Computed values

Crystal	Space group	Case	Theory	Remark	Result	observed
wurtzite boron phosphide	No. 186	-	r2SCAN meta-GGA	doubtful: it includes the strain energy of another functional's geometry	relative energy vs. the sphalerite-type polymorph 13.73 meV/atom	-
vanadium diselenide (VSe2)	-	2D form	vdW-DF	-	spin polarization near the Fermi level 83.68 %; average two-dimensional elastic modulus E2D 50.16 N/m	-
trigonal CaMg2Sb2	No. 164	-	DFT (PBEsol)	-	atomic volume 27.8 Å^3/atom	volume = 28.51 Å³/atom (diffraction)
FeB-type titanium monosilicide	-	at a pressure of 2.5 GPa	DFT (PBEsol)	-	d_max from Si to its first coordination shell 2.726 Å; volumetric strain -1.549 %	-
rhombohedral NaZrS2	No. 160	-	DFT (PBE)	-	lowest zone-center optical phonon frequency (negative if imaginary) 122.6 cm^-1	-
tetragonal niobium arsenide (NbAs)	No. 109	-	DFT-LDA	-	atomic volume 16.8 Å^3/atom	volume = 17.39 Å³/atom (diffraction)
tetragonal TiPb3O6	No. 123	-	RPBE	-	average electron effective mass 0.23 m₀	-
orthorhombic V2SnGeH2	No. 25	-	r2SCAN meta-GGA	doubtful: it includes the strain energy of another functional's geometry	formation enthalpy -0.03 eV atom⁻¹	-
rhombohedral Cr3FeSi4	No. 146	-	DFT (PBE)	-	atomic volume 11.9 Å^3/atom	-
orthorhombic Sr2HfTiO6	No. 38	-	DFT (PBE)	without LO-TO splitting	top zone-centre optical mode 751 cm^-1	-
HfSiC2	P63mc	-	DFT (PBE)	-	atomic volume 13.4 Å^3/atom	-
orthorhombic BaCaZr2O6	No. 65	-	DFT (PBEsol)	-	formation enthalpy -3.35 eV atom⁻¹	-
orthorhombic B4N3P	No. 44	-	PBE+D3(BJ)	doubtful	harmonic mean of the directional hole effective masses 0.441 m₀	-
monoclinic Sb2Ga3As5	No. 8	-	MACE-MPA-0 (machine-learned potential)	doubtful: the cells may differ in a second way, such as a distortion that only some of them made, so their differences needn't come from the stated change	formation enthalpy -0.14 eV atom⁻¹	-
rutile-type calcium bromide	-	+1% [110] uniaxial strain	rSCAN	-	theoretical VBM–CBM gap 4.97 eV	-
trigonal GaBP2	No. 156	biaxially strained by +2% in the (0001) plane	SevenNet-0 (machine-learned potential)	-	atomic volume 16.1 Å^3/atom	-
HfTiS2Se2	-	sheet, -1.6% biaxial strain in its plane	optB86b-vdW	-	electron work function 5.59 eV	-
monoclinic BiSb3Se4Te2	No. 6	biaxially strained by -3% in the (001) plane	TPSS	doubtful: the gap is so narrow that the bands may be inverted	average electron effective mass 0.17 m₀	-
InCrV2O8	C2/m	-1% biaxial strain in the (001) plane	DFT (PBE)	-	maximum local spin moment 2.834 μB	-
platinum (Pt)	-	-	GFN1-xTB (tight binding)	-	atomic volume 17.3 Å^3/atom	volume = 15.09 Å³/atom (diffraction)
tetragonal HfNbCN	No. 123	-	PET-OMAD-S (machine-learned potential)	-	lowest zone-center optical phonon frequency (negative if imaginary) 160.4 cm^-1	-
cubic Sr4Sn3	No. 220	-	PET-OMat-S (machine-learned potential)	-	formation enthalpy -0.51 eV atom⁻¹	-
Ti5Nb2NiSi8	Pm	-	DFT (PBEsol)	-	theoretical VBM–CBM gap 0.00 eV	-
SnSi3Ge4	Pmm2	-	PET-OMat-S (machine-learned potential)	-	atomic volume 23.7 Å^3/atom	-
orthorhombic AgCd2AlTe4	No. 38	-	r2SCAN meta-GGA	-	density 5.468 g/cm^3; avg. NN distance rNN 2.706 Å; lattice parameter a 9.051 Å; unit-cell edge length b 8.989 Å; lattice parameter c 12.99 Å	-
ZnGaAlSe4	I-4	at 1 GPa	PET-OMat-S+D3(BJ) (machine-learned potential)	-	atomic volume 23.1 Å^3/atom	-
tetragonal RuRh2Co2	No. 139	-	r2SCAN+rVV10	-	near-Fermi-level density of states (DOS, window half-width ≈ 0.2 eV) 1.003 states/eV per atom; spin polarization near the Fermi level -30.89 %; maximum local spin moment 1.994 μB	-
orthorhombic Li2CrOF4	No. 63	-	r2SCAN meta-GGA	-	theoretical gap between occupied and unoccupied bands at the sampled k-points (may overestimate the band gap, reported as 0 below 0.1 eV) 0.00 eV	-
orthorhombic BaCuF4	No. 36	+2% [100] uniaxial strain	DFT (PBEsol)	doubtful	applied uniaxial stress (σ > 0 for tension) 0.841 GPa	-
monoclinic Cu2BiS3	No. 14	+1.5% [100] uniaxial strain	DFT (PBEsol)	-	atomic volume 21.1 Å^3/atom	-
rhombohedral GaAl6N7	No. 160	biaxially strained by +3% in the (0001) plane	r2SCAN+D3(BJ)	-	harmonic mean of the directional hole effective masses 0.726 m₀	-
bcc cesium	-	-	r2SCAN+D3(BJ)+SOC	-	B0 2 GPa	bulk modulus = 2 GPa (298 K, isothermal)